Computed values

PBEsol run on TaRhCo₂ intermetallic in P4/mmm (remark: without LO-TO splitting) finished: highest optical phonon frequency at Γ = 259 cm-1
MACE-MPA-0 (machine-learned potential) run on Ti2Cd in I4/mmm, -0.8% biaxial strain in the (001) plane (remark: without LO-TO splitting) finished: highest optical phonon frequency at Γ = 266 cm-1
SevenNet-0 (machine-learned potential) run on RhCuAl in F-43m (remark: without LO-TO splitting) finished: highest optical phonon frequency at Γ = 296 cm-1
r²SCAN run on TiWMoAl intermetallic in F4̄3m (remark: without LO-TO splitting) finished: highest optical phonon frequency at Γ = 341 cm-1
PBEsol run on calcium fluoride in Fm3̄m, under biaxial strain of -1.5% in the (001) plane (remark: without LO-TO splitting) finished: highest optical phonon frequency at Γ = 338 cm-1; vs experimental value: unstrained CaF2 (fluorite, Fm-3m): highest zone-centre phonon 323 cm⁻¹ (single crystal, 300 K, Raman spectroscopy)
PET-OMAD-S (machine-learned potential) run on thortveitite-type lutetium pyrosilicate (remark: without LO-TO splitting) finished: highest optical phonon frequency at Γ = 1082 cm-1
GFN1-xTB (tight binding) run on Ni3Si in Pm-3m (remark: without LO-TO splitting) finished: highest optical phonon frequency at Γ = 159 cm-1
LDA run on ZnSiN2 in P3m1 (remark: without LO-TO splitting) finished: highest optical phonon frequency at Γ = 1018 cm-1
PET-MAD-S 1.6 (machine-learned potential) run on RuCu₂Al intermetallic in P3̄m1 (remark: without LO-TO splitting) finished: highest optical phonon frequency at Γ = 319 cm-1
PBEsol run on rutile osmium dioxide (remark: without LO-TO splitting) finished: highest optical phonon frequency at Γ = 742 cm-1; vs experimental value: highest zone-centre phonon 726 cm⁻¹ (single crystal, polarized Raman)
PET-MAD-S 1.6 (machine-learned potential) run on fluorite-type lanthanum dihydride, +1% equibiaxial strain in (001), other strain components zero (remark: without LO-TO splitting) finished: highest optical phonon frequency at Γ = 936 cm-1
LDA run on L12 ScPt₃ in Pm3̄m (remark: without LO-TO splitting) finished: highest optical phonon frequency at Γ = 238 cm-1
PET-OMat-S (machine-learned potential) run on rock-salt lanthanum monoselenide in Fm3̄m (remark: without LO-TO splitting) finished: highest optical phonon frequency at Γ = 175 cm-1
PBEsol run on C40 vanadium disilicide (remark: without LO-TO splitting) finished: highest optical phonon frequency at Γ = 427 cm-1
PBEsol run on wurtzite CdSe in P63mc (remark: without LO-TO splitting) finished: highest optical phonon frequency at Γ = 185 cm-1
PBEsol run on cuprostibite (dicopper antimonide) (remark: without LO-TO splitting) finished: highest optical phonon frequency at Γ = 198 cm-1
AM05 run on hexagonal close-packed yttrium (remark: without LO-TO splitting) finished: highest optical phonon frequency at Γ = 153 cm-1
PET-OMat-S (machine-learned potential) run on NiIr₃ intermetallic in P4/mmm (remark: without LO-TO splitting) finished: highest optical phonon frequency at Γ = 243 cm-1
PBEsol run on rock-salt SrS in Fm-3m, +4.5% biaxial strain in the (111) plane, other dimensions held (remark: without LO-TO splitting) finished: highest optical phonon frequency at Γ = 149 cm-1; vs experimental value: unstrained SrS (Fm-3m): zone-centre TO phonon 185 cm⁻¹
PBEsol run on zinc-blende silicon carbide, uniaxially strained by -2% along [001] (remark: without LO-TO splitting) finished: highest optical phonon frequency at Γ = 797 cm-1; vs experimental value: unstrained SiC (3C (zinc blende), F-43m): highest zone-centre phonon 797.5 cm⁻¹ (292 K, FTIR reflectance)
PBEsol run on half-Heusler TiNiSb (remark: without LO-TO splitting) finished: highest optical phonon frequency at Γ = 227 cm-1
PET-MAD-S 1.6 (machine-learned potential) run on CsSnAs (cesium tin arsenide) in P6₃mc (remark: without LO-TO splitting) finished: highest optical phonon frequency at Γ = 188 cm-1
LDA run on rock-salt CaSe in Fm-3m, at 4 GPa (remark: without LO-TO splitting) finished: highest optical phonon frequency at Γ = 217 cm-1; vs experimental value: CaSe (Fm-3m) at ambient pressure: highest zone-centre phonon 168 cm⁻¹ (single crystal, infrared reflection)
PBEsol run on cubic barium fluoride in Fm3̄m (remark: without LO-TO splitting) finished: highest optical phonon frequency at Γ = 243 cm-1; vs experimental value: highest zone-centre phonon 240.9 cm⁻¹ (fluorite, single crystal, 300 K, Raman spectroscopy)
PET-MAD-S 1.6 (machine-learned potential) run on zinc selenide, under biaxial strain of +1.6% in the (001) plane (remark: without LO-TO splitting) finished: highest optical phonon frequency at Γ = 204 cm-1; vs experimental value: unstrained ZnSe (zinc blende, F-43m): highest zone-centre phonon 205 cm⁻¹ (powder, 300 K, Raman scattering)
LDA run on hcp cadmium (remark: without LO-TO splitting) finished: highest optical phonon frequency at Γ = 125 cm-1
MEAM (force field) run on L11 PtCu in R3̄m (remark: without LO-TO splitting) finished: highest optical phonon frequency at Γ = 170 cm-1
PBEsol run on cubic magnesium silicide, uniaxially strained by -1.2% along [111] (remark: without LO-TO splitting) finished: highest optical phonon frequency at Γ = 296 cm-1; vs experimental value: unstrained Mg2Si (Fm-3m): highest zone-centre phonon 266.9 cm⁻¹ (300 K, infrared-active TO mode)
PBEsol run on Sc₃BSn in Pm3̄m (remark: without LO-TO splitting) finished: highest optical phonon frequency at Γ = 495 cm-1
PBEsol run on ZrSb (zirconium antimonide) in Fm3̄m (remark: without LO-TO splitting) finished: highest optical phonon frequency at Γ = 206 cm-1
PBE run on rock-salt strontium telluride (remark: without LO-TO splitting) finished: highest optical phonon frequency at Γ = 111 cm-1
PBEsol run on antiperovskite Ca₃NSb (remark: without LO-TO splitting) finished: highest optical phonon frequency at Γ = 320 cm-1